With PBEsol, we obtain for NaSr₂O₆At (Fm3̄m) a mean atomic volume of 14.2 Å^3/atom.

With r2SCAN+SOC, we obtain for Y3N2 (R-3m) (remark: doubtful: it includes the strain energy of another functional's geometry) a formation energy from the elements of -1.53 eV atom⁻¹.

With LDA, we obtain for intermetallic MnPd₁₄Cu (P4/mmm) a DOS near EF (about ±0.4 eV) of 1.429 states/eV per atom, a DOS spin polarization near EF of 5.73 % and a maximum site-projected spin moment of 3.967 μ_B.

Calculations on the (110) surface of cesium mercury fluoride Cs₂HgF₆ (Fm3̄m) (film 6.4 angstroms in thickness) with HSE06 (remark: doubtful) yield a calculated band gap Eg of 0.66 eV.

With r²SCAN, we obtain for the barium niobium arsenide BaNbAs (P4/nmm) a lattice parameter a of 4.056 angstrom and a cell parameter along the c axis of 11.18 angstrom.

Calculations on the point defect Pt_Au (site 3 of 3) in intermetallic Sc₃NiAu₂ (P3̄m1) (dopant: Pt, 25%) with TASK yield a DOS near EF (about ±0.4 eV) of 0.605 states/eV per atom.

With vdW-DF-cx, we obtain for the (0001) surface of VIr3 (P63/mmc) (8.6 Å film) a DOS near EF (about ±0.2 eV) of 0.850 states/eV per atom.

With HSE06, we obtain for Ta₃SiGe₄ (P4̄3m) (remark: doubtful: it includes the strain energy of another functional's geometry) a formation energy from the elements of 0.93 eV atom⁻¹.

With r²SCAN, we obtain for the (112̄0) surface of indium gold cobalt antimonide In₂AuCoSb₂ (R3̄m) (film 4.4 angstroms in thickness) a DOS near EF (about ±0.2 eV) of 0.507 states/eV per atom.

Calculations on the point defect Mg_Sn⁰ in intermetallic MgLa₉Sn₂ (P4/mmm) (24-atom supercell) with PBEsol yield a DOS near EF (about ±0.4 eV) of 1.248 states/eV per atom.

With r²SCAN, we obtain for InB₃N₄ (P3m1) a calculated largest Eg near the Fermi energy of 0.252 eV and a calculated E_LUMO − E_HOMO of 0.139 eV.

With MS1, we obtain for rubidium(001) surface (I4/mmm) (film 16.0 angstroms in thickness) (remark: doubtful: it includes the strain energy of another functional's geometry) an E_surf of 0.09 J/m².

With mBEEF, we obtain for K3RbAl4As4O2 (P1) (remark: doubtful: it includes the strain energy of another functional's geometry) an alloy formation enthalpy from the C2/m parent compounds Rb₂Al₂As₂O and K₂Al₂As₂O of 2.358 meV per atom.

With r²SCAN, we obtain for Ca4La3YIr4Zn4 (C2) a density of 7.291 g/cm³, a mean nearest-neighbour distance of 2.790 angstrom, a lattice parameter a of 9.224 angstrom, a cell length b of 11.31 angstrom, a cell parameter along the c axis of 8.286 angstrom and a conventional unit-cell parameter β of 116.7 degrees.

Calculations on the point defect V_Ti⁰ in intermetallic TiW₂Al₅ (P4/mmm) (32-atom supercell) with r²SCAN yield an average outward relaxation of the first-neighbor shell around the defect of -0.053 angstrom and a maximum change in position of a host atom of 0.057 angstrom.

With r²SCAN, we obtain for Nb8Pt (I4/mmm) a formation energy from the elements of -0.21 eV atom⁻¹.

With PBEsol, we obtain for the point defect V_O⁰ (3-fold site) in LuAP (Imma) (40-atom supercell, elemental reference states) an E_form of 6.63 eV.

With HSE06, we obtain for intermetallic Ba₂MgAu(110) surface (P4/mmm) (film 5.7 angstroms in thickness) a DOS near EF (about ±0.2 eV) of 0.896 states/eV per atom.

Calculations on intermetallic CoPt₂Ni₂(112̄0) surface (R3m) (film 6.6 angstroms in thickness) with r²SCAN yield an E_surf of 2.02 J/m².

When MgPt3 (P4/mmm) is measured, the volume is 14.00 Å³/atom (diffraction). Calculations on Cu3Au-type MgPt₃ with EAM (force field) yield a mean atomic volume of 15.6 Å^3/atom.

Calculations on the point defect Mn_Zn in zinc silicate-II (on 1 of 12 sublattice sites) with PBEsol+SOC yield a cell spin magnetic moment of 4.999 μ_B, a maximum site-projected spin moment of 4.403 μ_B and a largest orbital moment magnitude on any atom of 0.001 μ_B.

With r2SCAN+D3(BJ), we obtain for the point defect Liᵢ⁰ in Ge₂VF₈ (C2/m) (33-atom supercell) a calculated largest Eg near the Fermi energy of 0.754 eV and a calculated E_LUMO − E_HOMO of 0.110 eV.

With r²SCAN, we obtain for the point defect Sn_Zr⁰ (14-fold site) in intermetallic Zr₅Al₂Sn (Fmmm) (32-atom supercell, elemental reference states) an E_form of 0.15 eV.

Calculations on a neutral Ge vacancy in AgAlGeS4 (I-4) (35-atom cell, from the pure elements) with SCAN+rVV10 (remark: doubtful: it includes the strain energy of another functional's geometry) yield an E_form of 3.46 eV.

Calculations on the point defect Ti_Ag⁰ in intermetallic Ti₂AgAl₃ (P3m1) (24-atom supercell, elemental reference states) with vdW-DF (remark: doubtful: it includes the strain energy of another functional's geometry) yield an E_form of -0.21 eV.

Calculations on the point defect Ta_Zr in intermetallic ZrNbW₄ (F4̄3m) (on 1 of 4 sublattice sites) with BLYP (remark: doubtful: it includes the strain energy of another functional's geometry) yield an energy of substitution of 0.84 eV.

Calculations on the (001) surface of Mg4Co (C2/c) (7.8 Å film) with LDA yield a DOS near EF (about ±0.2 eV) of 0.624 states/eV per atom, a DOS spin polarization near EF of -5.58 % and a maximum site-projected spin moment of 0.774 μ_B.

With HSE12s, we obtain for beryllium diphosphide(100) surface (P2₁/c) (film 7.9 angstroms in thickness) a calculated minimum vertical band gap of 1.927 eV.

Calculations on intermetallic Sc₂FeIn (P4/mmm) with r²SCAN yield a DOS near EF (about ±0.2 eV) of 0.339 states/eV per atom and a mean Fermi velocity ⟨vF⟩ of 4.885 10⁵ m/s.

With PBEsol, we obtain for ordered Sn₀.₆Si₀.₄ (R3m) a formation energy from the elements of 0.13 eV atom⁻¹.

Calculations on intermetallic YNi₂In(101̄0) surface (P6₃/mmc) (film 3.8 angstroms in thickness) with r²SCAN yield a mean nearest-neighbour distance of 2.442 angstrom, a separation of the film's two opposite outermost atomic planes of 2.675 angstrom and a minimum atomic pair distance r_min of 2.374 angstrom.

Calculations on Pb₂BaBN₃ (P4/mmm) with PBEsol yield a mean atomic volume of 18.5 Å^3/atom.